Tersoff (force field) run on Si3C (R3m, #160), -2% uniaxial strain along [0001] (remark: without LO-TO splitting) finished: highest Γ-point phonon frequency = 892 cm^-1
PET-OMat-S (machine-learned potential) run on Pd12Sn3Sb (Pmm2) (remark: without LO-TO splitting) finished: highest Γ-point phonon frequency = 191 cm^-1
MACE-MPA-0 (machine-learned potential) run on ordered Sr0.5Ca0.5HfO3 (Fm-3m, #225) (remark: without LO-TO splitting) finished: highest Γ-point phonon frequency = 853 cm^-1
DFT-PBE run on ordered NiAs0.5Sb0.5 (P-6m2, #187), at 2 GPa (remark: without LO-TO splitting) finished: highest Γ-point phonon frequency = 279 cm^-1
PET-MAD-S 1.6 (machine-learned potential) run on ThGeS (I4/mmm, #139) (remark: without LO-TO splitting) finished: highest Γ-point phonon frequency = 261 cm^-1
Vashishta (force field) run on coesite (silicon dioxide) (remark: without LO-TO splitting) finished: highest Γ-point phonon frequency = 564 cm^-1; vs experiment: SiO2 (P42/mnm): highest zone-centre phonon = 966.2 cm⁻¹ (Raman)
PBE+D3(BJ) run on rhombohedral antimony (R-3m, #166), at 1.5 GPa (remark: without LO-TO splitting) finished: highest Γ-point phonon frequency = 138 cm^-1; vs experiment: Sb (A7 (Sb-I), R-3m) at ambient pressure: highest zone-centre phonon = 149.8 cm⁻¹ (300 K, Raman spectroscopy)
DFT-r2SCAN run on ordered YGa0.5Al0.5N2 (P2/m, #10) (remark: without LO-TO splitting) finished: highest Γ-point phonon frequency = 629 cm^-1